{"formula": "TiNi6Al", "sg": "P4/mmm", "xc": "r2SCAN", "lattice parameter along the a axis [angstrom]": 3.564, "c-axis lattice parameter [angstrom]": 7.017, "density [g/cm3]": 7.954, "mean NN distance [angstrom]": 2.493, "mean Al–neighbor distance (12 nearest neighbors) [angstrom]": 2.497}
{"formula": "Cd2Zn3Se2Te3", "sg": "Cm", "xc": "r2SCAN", "lattice parameter along the a axis [angstrom]": 7.478, "unit-cell edge length b [angstrom]": 4.325, "c-axis lattice parameter [angstrom]": 17.91, "density [g/cm3]": 5.566, "mean NN distance [angstrom]": 2.604, "mean Se–neighbor distance (4 nearest neighbors) [angstrom]": 2.604}
{"formula": "Sr5Pt2Sn", "sg": "I4/mcm", "case": "Ca_Sr center (3-fold site), 10% Ca-doped", "xc": "r2SCAN", "lattice parameter along the a axis [angstrom]": 8.212, "c-axis lattice parameter [angstrom]": 15.27, "average distance from the dopant site to its 3 nearest neighbors [angstrom]": 3.098, "ΔV_atom/V_atom [%]": -1.569}
{"formula": "Y5CuTe4", "sg": "I4/m", "xc": "r2SCAN", "lattice parameter along the a axis [angstrom]": 9.650, "c-axis lattice parameter [angstrom]": 6.113, "density [g/cm3]": 5.942, "mean NN distance [angstrom]": 2.910, "min. internuclear distance [angstrom]": 2.745}
{"formula": "ordered Mg0.5Zn0.5Se", "sg": "P-6m2", "xc": "r2SCAN", "lattice parameter along the a axis [angstrom]": 4.346, "c-axis lattice parameter [angstrom]": 5.751, "density [g/cm3]": 4.372, "mean NN distance [angstrom]": 2.509, "mean Se–neighbor distance (5 nearest neighbors) [angstrom]": 2.655}
{"formula": "stannite-type CuMn2InSe4", "sg": "I-42m", "case": "Cr substituting for Mn, 1 in 8", "xc": "r2SCAN", "lattice parameter along the a axis [angstrom]": 5.845, "c-axis lattice parameter [angstrom]": 11.54, "average distance from the dopant site to its 4 nearest neighbors [angstrom]": 2.514, "ΔV_atom/V_atom [%]": -0.144}
{"formula": "Sr4Pd5Zn3", "sg": "P-6m2", "xc": "r2SCAN", "lattice parameter along the a axis [angstrom]": 4.414, "c-axis lattice parameter [angstrom]": 16.93}
{"formula": "V5P3", "sg": "P63/mcm", "case": "Sb_P center, substituted fraction x = 1/12", "xc": "r2SCAN", "lattice parameter along the a axis [angstrom]": 6.982, "c-axis lattice parameter [angstrom]": 4.819, "average distance from the dopant site to its 11 nearest neighbors [angstrom]": 2.664, "ΔV_atom/V_atom [%]": 3.056}
{"formula": "RbScCr2O8", "sg": "C2/m", "xc": "r2SCAN", "lattice parameter along the a axis [angstrom]": 9.050, "unit-cell edge length b [angstrom]": 5.607, "c-axis lattice parameter [angstrom]": 8.100}
{"formula": "BaSr8As6", "sg": "R-3", "case": "Sb_As center, 8.33% Sb-doped", "xc": "PBEsol", "lattice parameter along the a axis [angstrom]": 9.111, "c-axis lattice parameter [angstrom]": 20.43, "average distance from the dopant site to its 8 nearest neighbors [angstrom]": 3.367, "ΔV_atom/V_atom [%]": 1.675}
{"formula": "Cs2Ag2ZrS3Se", "sg": "P1", "case": "Cl_S center (site 1 of 3), substituted fraction x = 1/12", "xc": "HSE06", "lattice parameter along the a axis [angstrom]": 6.199, "unit-cell edge length b [angstrom]": 6.319, "c-axis lattice parameter [angstrom]": 7.853, "average distance from the dopant site to its 3 nearest neighbors [angstrom]": 2.989, "ΔV_atom/V_atom [%]": 1.227}
{"formula": "PtPd5", "sg": "P-6m2", "case": "Cd substituting for Pd (site 2 of 3), 1 in 45", "xc": "r2SCAN", "lattice parameter along the a axis [angstrom]": 2.740, "c-axis lattice parameter [angstrom]": 13.94, "average distance from the dopant site to its 12 nearest neighbors [angstrom]": 2.791, "ΔV_atom/V_atom [%]": 0.406}
{"formula": "Hf5Si3", "sg": "P63/mcm", "case": "Fe_Si center, substituted fraction x = 1/12", "xc": "r2SCAN", "lattice parameter along the a axis [angstrom]": 7.854, "c-axis lattice parameter [angstrom]": 5.510, "average distance from the dopant site to its 11 nearest neighbors [angstrom]": 2.856, "ΔV_atom/V_atom [%]": 0.256}
{"formula": "HgZn4S2Te3", "sg": "R3m", "xc": "r2SCAN", "lattice parameter along the a axis [angstrom]": 4.178, "c-axis lattice parameter [angstrom]": 51.74}
{"formula": "FeSi-type TcSi", "case": "Pb_Si center, substituted fraction x = 1/16", "xc": "r2SCAN", "lattice parameter along the a axis [angstrom]": 4.790, "average distance from the dopant site to its 13 nearest neighbors [angstrom]": 2.841, "ΔV_atom/V_atom [%]": 2.861}
{"formula": "MgCdS2", "sg": "P-4m2", "xc": "HSE06", "lattice parameter along the a axis [angstrom]": 4.090, "c-axis lattice parameter [angstrom]": 5.746}
{"formula": "Cu2HgSiS2Te2", "sg": "C2", "case": "Bi_S center, substituted fraction x = 1/8", "xc": "r2SCAN", "lattice parameter along the a axis [angstrom]": 12.53, "unit-cell edge length b [angstrom]": 5.855, "c-axis lattice parameter [angstrom]": 5.833, "average distance from the dopant site to its 3 nearest neighbors [angstrom]": 2.628, "ΔV_atom/V_atom [%]": 2.921}
{"formula": "SrLa2Sn2", "sg": "P4/mbm", "case": "Sb_Sn center, substituted fraction x = 1/12", "xc": "r2SCAN", "lattice parameter along the a axis [angstrom]": 9.030, "c-axis lattice parameter [angstrom]": 4.243, "average distance from the dopant site to its 8 nearest neighbors [angstrom]": 3.401, "ΔV_atom/V_atom [%]": 0.001}
{"formula": "chalcopyrite copper indium sulfide", "case": "vanadium on the In site, substituted fraction x = 1/8", "xc": "r2SCAN", "lattice parameter along the a axis [angstrom]": 5.496, "c-axis lattice parameter [angstrom]": 11.06, "average distance from the dopant site to its 4 nearest neighbors [angstrom]": 2.337, "ΔV_atom/V_atom [%]": -1.536}
{"formula": "LiAlO2 (lithium aluminum oxide)", "sg": "I41/amd", "xc": "HSE06", "lattice parameter along the a axis [angstrom]": 3.862, "c-axis lattice parameter [angstrom]": 8.315, "measured": "a = 3.887, c = 8.3 Å (δ)"}
{"formula": "Ta2Nb5", "sg": "C2/m", "case": "Sn_Nb center (next to 9 Nb and 5 Ta), substituted fraction x = 1/20", "xc": "r2SCAN", "lattice parameter along the a axis [angstrom]": 9.905, "unit-cell edge length b [angstrom]": 4.699, "c-axis lattice parameter [angstrom]": 5.484, "average distance from the dopant site to its 14 nearest neighbors [angstrom]": 3.100, "ΔV_atom/V_atom [%]": 0.632}
{"formula": "Sr3As2 (strontium arsenide)", "sg": "P-3m1", "case": "C_As center, substituted fraction x = 1/12", "xc": "PBEsol", "lattice parameter along the a axis [angstrom]": 5.147, "c-axis lattice parameter [angstrom]": 6.818, "average distance from the dopant site to its 8 nearest neighbors [angstrom]": 3.196, "ΔV_atom/V_atom [%]": -1.381}
{"formula": "BaZnAl3", "case": "(100)-oriented slab, ~13 Å thick", "xc": "PBEsol", "lattice parameter along the a axis [angstrom]": 4.467, "unit-cell edge length b [angstrom]": 11.21, "mean NN distance [angstrom]": 2.798, "distance between the outermost atomic planes [angstrom]": 11.55}
{"formula": "2H-elemental silver", "xc": "r2SCAN", "lattice parameter along the a axis [angstrom]": 2.909, "c-axis lattice parameter [angstrom]": 4.731, "measured": "a = 2.93, c = 4.79 Å (diffraction)"}